{"compound": "As₃₄Ga₃₇", "space_group": "P3", "system": "(10-10) facet", "method": "r2SCAN+rVV10", "surface energy [J/m2]": 0.79}
{"compound": "Mn₂N₉Ni₂Th₅", "space_group": "Immm", "method": "r2SCAN+rVV10", "energy of formation [eV/atom]": -1.40}
{"compound": "Al₁₄AuPt₃Ti₂", "space_group": "I4mm", "method": "DFT-r2SCAN", "density [g/cm³]": 6.26, "energy above competing phases [meV/atom]": 21, "cohesive energy [eV/atom]": 4.67, "states at Fermi level [per eV per atom]": 0.34}
{"compound": "Ca₃Li₆MgN₈P₂", "space_group": "P1", "method": "DFT-r2SCAN", "volume [Å³/atom]": 11.1}
{"compound": "BeZnAl2As2Te2", "space_group": "P-421m", "method": "DFT-r2SCAN", "energy of formation [eV/atom]": -0.53}
{"compound": "RaGeSi5N8", "space_group": "Pmn21", "method": "DFT-HSE06", "calculated least direct gap [eV]": 4.82, "calculated band gap with spin-orbit coupling [eV]": 4.64, "density [g/cm³]": 4.93, "energy above competing phases [meV/atom]": 20}
{"compound": "CN₄Zr₂", "space_group": "P2₁/c", "method": "DFT-r2SCAN", "shear modulus [GPa]": 62, "Young's modulus [GPa]": 157}
{"compound": "Zr3C2", "space_group": "Fddd", "method": "DFT-r2SCAN", "net moment [μB/atom]": 0.00}
{"compound": "B₂KO₆TlZn₂", "space_group": "P-1", "method": "DFT-r2SCAN", "density [g/cm³]": 4.50, "energy above competing phases [meV/atom]": 64, "cohesive energy [eV/atom]": 4.91}
{"compound": "I₈Mg₃Os", "space_group": "P6₃mc", "method": "HSE06+D3", "calculated band gap [eV]": 2.91}
{"compound": "As₁₀Be₃Hg₂Si₅", "space_group": "I-4", "system": "(110) facet", "method": "r2SCAN+rVV10", "remark": "may be polar", "surface energy [J/m2]": 1.09}
{"compound": "MnNi₃O₄", "space_group": "Pm-3m", "method": "r2SCAN+U", "bulk modulus [GPa]": 196}
{"compound": "Ag3VO4", "space_group": "I-42m", "method": "DFT-r2SCAN", "volume [Å³/atom]": 15.2, "experiment": "Ag3VO4 (C2/c): volume = 14.58 Å³/atom (100 K, diffraction)"}
{"compound": "CuIr₁₅O₃₆", "space_group": "P2/m", "method": "DFT-r2SCAN", "largest atomic moment [μB]": 0.63, "magnetisation [T]": 0.08, "size of the spin polarisation at Fermi level [%]": 16}
{"compound": "CaK₂O₄Sn", "space_group": "C2/m", "method": "DFT-HSE06", "energy of formation [eV/atom]": -1.95}
{"compound": "InSbSe", "space_group": "P3m1", "method": "r2SCAN+rVV10", "volume [Å³/atom]": 31.5}
{"compound": "Mg2InAsTe2", "space_group": "P63mc", "method": "DFT-HSE06", "calculated band gap [eV]": 1.99}
{"compound": "B₅Ca₄N₅Ni₅Sr", "space_group": "P4/n", "method": "r2SCAN+rVV10", "bulk modulus [GPa]": 137}
{"compound": "CuGe₃SbTe", "space_group": "P3m1", "method": "r2SCAN+rVV10", "shear modulus [GPa]": 29, "Young's modulus [GPa]": 75}
{"compound": "AsSScZn", "space_group": "R3m", "method": "HSE06+D3", "volume [Å³/atom]": 20.0}
{"compound": "Hf₃Ru₂Sn₂", "space_group": "I4/mmm", "method": "DFT-r2SCAN", "volume [Å³/atom]": 20.2}
{"compound": "Ge₂Os", "space_group": "C2/m", "method": "r2SCAN+rVV10", "density [g/cm³]": 11.93, "energy above competing phases [meV/atom]": -18, "cohesive energy [eV/atom]": 5.65, "states at Fermi level [per eV per atom]": 0.09, "experiment": "density = 11.9 g/cm³ (monoclinic, X-ray density)"}
{"compound": "Ca₇Ge₂S₆", "space_group": "R-3m", "method": "DFT-r2SCAN", "net moment [μB/atom]": 0.00}
{"compound": "NdZnSbO", "space_group": "P4/nmm", "method": "HSEsol", "energy of formation [eV/atom]": -1.82}